* hexagonal tungsten disilicide: PET-OMAD-S (machine-learned potential) volume per atom 13 Å³ per atom [experimental value: WSi2 (I4/mmm): volume 13.48 Å³/atom (diffraction)]